We ran PET-MAD-S 1.6 (machine-learned potential) on a neutral S-on-Ge antisite (6-fold site) in Ge2Sb4STe7 (space group Cm) (42-atom cell, from the pure elements) (remark: doubtful: it includes the strain energy of another functional's geometry) and found that its E_form is 0.9 eV.
When NiWO4 (space group P2/c) is calculated with PBEsol (remark: not the ground state), the largest atomic spin magnetic moment is 1.528 μ_B. Experimentally, NiWO4 (P2/c) has an ordered moment of 2.25 μB (single crystal, for Ni, single-crystal neutron diffraction).
When a two-dimensional (2D) nanosheet of S₄Sb₆Se₂Te₃ (space group No. 8) (number of layers: 2) is calculated with rVV10, the cleavage energy E_cl is 0.4 J m⁻².
We ran HSE06 on lead incorporated on the lithium sublattice (PbLi) (site 1 of 2) in wurtz-kesterite GeLi₂Se₄Zn (substituted fraction x = 1/8) (remark: doubtful: it includes the strain energy of another functional's geometry) and found that its substitution energy is 3.0 eV.
We ran HSE06 on a neutral P-on-Ga antisite (site 3 of 7) in Ga7AlP7As (space group Cm) (32-atom cell) and found that its calculated widest gap in the density of states around E_F is 0.376 eV and its calculated highest occupied to lowest unoccupied eigenvalue gap is 0.000 eV.
When Ir3CoSi2 (space group Pmc21) is calculated with LDA, the DOS within ~0.4 eV of E_F is 0.718 states/eV per atom, the spin polarization P close to the Fermi level is -5.39 % and the largest atomic spin magnetic moment is 0.398 μ_B.
We ran HSE06 on Ni₃Ge (nickel germanide) (space group No. 59) and found that its DOS within ~0.2 eV of E_F is 0.379 states/eV per atom.
When a neutral aluminum vacancy (VAl) (next to 4 Al, 2 Ir and 6 Pt) in IrPt₂Al₃ intermetallic (space group No. 139) (periodic cell with 24 atoms) is calculated with HSE06, the DOS within ~0.4 eV of E_F is 0.172 states/eV per atom.
We ran MACE-MPA-0 (machine-learned potential) on sulfur incorporated on the bromine sublattice (SBr) (4-fold site) in CsAg₂Br₃ (cesium silver bromide) (space group No. 63) (substituted fraction x = 1/12) and found that its substitution energy is 1.4 eV.
We ran PBEsol on As substituting for N in La6Sn2NO (space group Fm-3m) (1 in 4) (remark: doubtful) and found that its substitution energy is 2.8 eV.
We ran r²SCAN on a (010) slab of NiCu₅Al₄ intermetallic (space group No. 8) (thickness t = 4.1 Å) and found that its workfunction is 4.6 eV.
When CrIr₂Zn intermetallic (space group No. 123) is calculated with HSE06, the DOS within ~0.2 eV of E_F is 0.473 states/eV per atom and the Fermi-surface average of v_F is 6.575 10⁵ m/s.
When the (010) surface of K2BF6 (space group Cm) (10.4 Å film) is calculated with r²SCAN, the surface energy σ is 0.2 J m⁻².
We ran rVV10 on a two-dimensional (2D) nanosheet of VSn₂PtS₈ (vanadium tin platinum sulfide) (space group No. 8) (1 monolayer) and found that its cleavage energy E_cl is 0.4 J m⁻².
When neutral interstitial palladium (Pdᵢ) in Pd₃Bi₂S₂ (palladium bismuth sulfide) (space group No. 199) (relative to the pure elements, supercell of 28 atoms) is calculated with r2SCAN+rVV10 (remark: doubtful: it includes the strain energy of another functional's geometry), the E_form is 0.5 eV.
When Li3AgO4 (space group Pmmm) is calculated with rSCAN, the DOS within ~0.4 eV of E_F is 0.201 states/eV per atom.
When a neutral copper-on-zirconium antisite defect (CuZr) in Zr₄CuGa intermetallic (space group No. 97) (periodic cell with 24 atoms) is calculated with HSE12s, the DOS within ~0.4 eV of E_F is 0.768 states/eV per atom.
When a (101) slab of Zr₅Ag intermetallic (space group No. 123) (thickness t = 6.1 Å) is calculated with PBEsol, the DOS within ~0.2 eV of E_F is 1.545 states/eV per atom.
When a neutral Ge vacancy in La2InGe (space group Amm2) (28-atom cell, from the pure elements) is calculated with r2SCAN+SOC (remark: doubtful: it includes the strain energy of another functional's geometry), the E_form is 2.9 eV.
When a (001) slab of baryte (barium sulphate) (thickness t = 3.6 Å) is calculated with vdW-DF3-opt2, the ionization potential is 6.5 eV.
When iodine incorporated on the sulfur sublattice (IS) (site 1 of 7) in Hf₃S₇SeZr (space group No. 156) (substituted fraction x = 1/28) is calculated with rVV10 (remark: doubtful), the total spin magnetic moment of the cell is 0.113 μ_B and the largest atomic spin magnetic moment is 0.017 μ_B.
We ran HSE06 on the (110) surface of HfZrO4 (space group I41/amd) (3.6 Å film) and found that its mean nearest-neighbour distance is 1.973 Å, its slab thickness between the outermost nuclei is 1.930 Å and its closest atom–atom distance is 1.971 Å.
When MgIn₂SnO₆ (magnesium indium tin oxide) (space group No. 146) is calculated with r²SCAN, the unit cell dimension a is 5.387 Å and the c-axis lattice parameter is 14.31 Å.
When TaRuGe (tantalum ruthenium germanide) (space group No. 187) is calculated with PET-OMAD-S (machine-learned potential), the incompressibility is 220 GPa.